{"formula": "hexagonal SrPd5", "sg": "#191", "xc": "r2SCAN", "volume [Å³/atom]": 19, "measured": "volume = 18.66 Å³/atom (diffraction)"}